Simulation summary

According to PBE+D3(BJ), Hf2Se3Te (Cm) has a unit-cell parameter a of 14.11 Å, a b-axis lattice constant of 3.751 Å, a lattice parameter c of 6.508 Å, a crystallographic density Dx of 7.834 g/cm^3, an average nearest-neighbour interatomic distance of 2.698 Å and an angle β between the conventional lattice vectors a and c of 117.4 deg.
At the PET-OMAD-S+D3(BJ) (machine-learned potential) level, ordered In0.5Ga0.5S (R3m, rhombohedral) shows an atomic volume of 22 Å³/atom.
At the GGA-PBE level, O replacing N (next to 6 Mo) in MoTaCN (P3m1, trigonal) (12.5% O doping) shows a unit-cell parameter a of 2.951 Å, a lattice parameter c of 11.52 Å, a mean distance between the dopant and its 6 nearest neighbours of 2.292 Å and a per-atom volume change ΔV/V0 of 0.505 %.
According to PBE0@PBE, Li2H2SeO5 (P21, monoclinic) has a calculated electronic band gap of 7.1 eV.
At the GGA-PBEsol level, Cd replacing In (site 2 of 2) in In2BAlN4 (I-4, tetragonal) (sublattice concentration 1/10) shows a unit-cell parameter a of 4.583 Å, a lattice parameter c of 8.457 Å, a mean distance between the dopant and its 4 nearest neighbours of 2.248 Å and a per-atom volume change ΔV/V0 of 0.009 %.
At the r²SCAN level, the (001) surface of Sr2PdO3 (Immm) (6.4 Å film) shows an ionisation energy of 3.0 eV.
At the HSE06@PBE level, the monoclinic zirconium oxide(010) surface (P21/c, monoclinic) (t_film = 10.5 Å) shows a calculated minimum vertical band gap of 3.509 eV. In the lab, bulk ZrO2 (monoclinic, P21/c) shows a smallest direct gap of 5.3 eV (electron energy loss spectroscopy).
According to PET-OMAD-S (machine-learned potential), Li3NbTeS3 (R3m) has a bulk elastic modulus of 10 GPa.
According to revPBE, the ordered Si0.5Ge0.25Sn0.25(11-20) surface (R3m, rhombohedral) (8.2 Å film with H-terminated surfaces) has a calculated minimum vertical band gap of 1.180 eV.
According to GGA-PBE, a neutral vacant Sn site (site 2 of 2) in Sn3Si4Ge7 (I-4m2, tetragonal) (supercell of 28 atoms) has a calculated occupied-unoccupied gap of 0.000 eV.
According to GGA-PBEsol, the (001) surface of LuNi4As2 (P42/mnm) (3.7 Å film) has a mean density of states in a window of roughly ±0.2 eV centred on EF of 0.816 states/eV per atom.
At the r²SCAN level, a neutral vacant Bi site in Co-Bi compound CoBi (P63/mmc, hexagonal) (supercell of 32 atoms) shows a mean density of states in a window of roughly ±0.4 eV centred on EF of 1.001 states/eV per atom.